First-principles data

Calculations on hexagonal-diamond Ge (P63/mmc) with GFN1-xTB (tight binding) yield a volume of 24.4 Å³/atom. Experiment gives Ge (Fd-3m) a volume of 22.63 Å³/atom (diffraction).